Simulation summary

According to PBE+D3(BJ), SnPtS4 (C2/m) (-1% biaxial strain in the (100) plane) (remark: doubtful) has a harmonic average of the effective mass of holes over crystal directions of 0.488 m0.
At the PET-MAD-S 1.6 (machine-learned potential) level, AuSbS<sub>2</sub> (P3m1, no. 156) (remark: without LO-TO splitting) shows a highest Γ-point phonon frequency of 355 cm⁻¹.
According to DFT (LDA), hafnium zirconium nitride (Hf<sub>3</sub>ZrN<sub>4</sub>) (C2/m, no. 12) (C2/m order with 46% unlike pairs) has a D(E) averaged from about 0.4 eV below to about 0.4 eV above E<sub>F</sub> of 0.281 states/eV per atom.
At the DFT (r2SCAN) level, cobalt nickel silicide (CoNi<sub>4</sub>Si<sub>10</sub>) (I4/m, no. 87) (-1% biaxial strain in the (001) plane) shows a length of lattice vector a of 8.369 Å, a lattice constant c of 5.425 Å, a ρ of 5.022 g cm⁻³, an average nearest-neighbor distance of 2.300 Å, a shortest bond length from Co to its first coordination sphere of 2.297 Å and a largest Co–ligand distance in the first coordination shell of 2.297 Å.
At the DFT (LDA) level, ScCu2InO4 (P-3m1) shows a calculated band gap of 0.9 eV.
At the PBE+D3(BJ) level, CdCl2-type MgCl<sub>2</sub> shows a static dielectric constant ε<sub>0</sub> of 5.
According to PET-MAD-S 1.6 (machine-learned potential), Ga<sub>3</sub>NPAs (Cm, no. 8) (+2% biaxial strain in the (001) plane, other dimensions held) has an E<sub>strain</sub> of 9.631 meV/atom and an average of the two in-plane principal stresses (tension taken as positive) of 4.144 GPa.
According to MACE-MPA-0 (machine-learned potential), a 2D sheet of Ge<sub>2</sub>PBr (+1% biaxial strain in its plane) has an E<sub>strain</sub> of 0.962 meV/atom and a mean in-plane 2D stress (positive = tensile) of 0.690 N/m.
At the PET-MAD-S 1.6 (machine-learned potential) level, rhenium molybdenum oxide (Re<sub>2</sub>MoO<sub>9</sub>) (P4/mmm, no. 123) (+1.2% biaxial strain in the (001) plane) shows an E<sub>strain</sub> of 7.382 meV/atom and an average of the two in-plane principal stresses (tension taken as positive) of 7.191 GPa.
In experiments on NiO (Fm-3m), the bulk modulus is 185 GPa (from the lattice parameter under pressure). At the rVV10 level, nickel oxide (NiO) (P4/nmm, no. 129) shows a bulk modulus of 87 GPa.
According to GLLB-SC, AuScF4 (Cmmm) (at 1 GPa) has a calculated minimum vertical band gap of 2.587 eV.
At the MACE-MPA-0 (machine-learned potential) level, BaSrZr2O6 (Amm2) shows a lowest q = 0 optical phonon frequency ν<sub>opt</sub> (minus sign if imaginary) of -38.86 cm⁻¹.
According to optB88-vdW, 1T-PtSe<sub>2</sub> (P-3m1, no. 164) (remark: doubtful: it relaxed to a cell whose proportions differ from the given one's by over 8%) has a DOS at the Fermi level of 0.170 states/eV per atom and a mean magnitude of the group velocity on the Fermi surface of 3.161 10⁵ m/s.
At the DFT-PBE level, ZnMnTe2 (C2/m) shows a D(E) averaged from about 0.4 eV below to about 0.4 eV above E<sub>F</sub> of 0.439 states/eV per atom and a largest local magnetic moment (spin contribution) of 3.998 μ_B.
According to SevenNet-l3i5 (machine-learned potential), HgMg2O3 (Cm) has a volume of 14 Å³ per atom.
At the DFT-PBE level, vanadium cobalt silicide (VCoSi) (F-43m, no. 216) shows a bulk modulus of 193 GPa.
At the PET-OMAD-S (machine-learned potential) level, AlGa3P4 (P-43m) (+3% biaxial strain in the (001) plane) shows an E<sub>strain</sub> of 12.92 meV/atom and an average of the two in-plane principal stresses (tension taken as positive) of 3.311 GPa.
At the PET-OMat-S (machine-learned potential) level, a 2D sheet of WMoSeS<sub>2</sub>Te (-0.8% uniaxial strain along a shortest lattice vector) shows an E<sub>strain</sub> of 0.647 meV/atom and a 2D uniaxial stress σ (positive in tension) of -0.833 N/m.
According to PET-OMAD-S (machine-learned potential), Cd<sub>2</sub>Zn<sub>2</sub>S<sub>3</sub>Se (P3m1, no. 156) (-1.5% biaxial strain in the (0001) plane) has a lowest q = 0 optical phonon frequency ν<sub>opt</sub> (minus sign if imaginary) of 22.80 cm⁻¹.
In experiments on unstrained Sr3Ru2O7 (I4/mmm), the volume is 12.96 Å³/atom (diffraction). According to MACE-MPA-0 (machine-learned potential), tetragonal Sr<sub>3</sub>Ru<sub>2</sub>O<sub>7</sub> (-2% uniaxial strain along [100]) has a volume of 13 Å³ per atom.
According to DFT (LDA), delta-WN (P-6m2, no. 187) (-2.25% biaxial strain in the (0001) plane, other dimensions held) (remark: without LO-TO splitting) has a highest Γ-point phonon frequency of 563 cm⁻¹.
As measured, PbHfO3 (perovskite, Pbam) at ambient pressure has a band gap of 3.4 eV (optical measurement). At the DFT-PBE level, cubic PbHfO3 (Pm-3m) (at 4 GPa) shows a calculated band gap of 2.5 eV.
At the DFT-PBE level, barium lead tin oxide (Ba<sub>2</sub>PbSnO<sub>6</sub>) (P4/mmm, no. 123) (-3% biaxial strain in the (001) plane) shows a strain along the (001) plane normal of 1.763 %.
At the DFT-PBEsol level, lead zirconium titanium oxide (Pb<sub>3</sub>ZrTi<sub>2</sub>O<sub>9</sub>) (P4mm, no. 99) (+2% biaxial strain in the (001) plane, other dimensions held) shows a calculated band gap of 1.7 eV.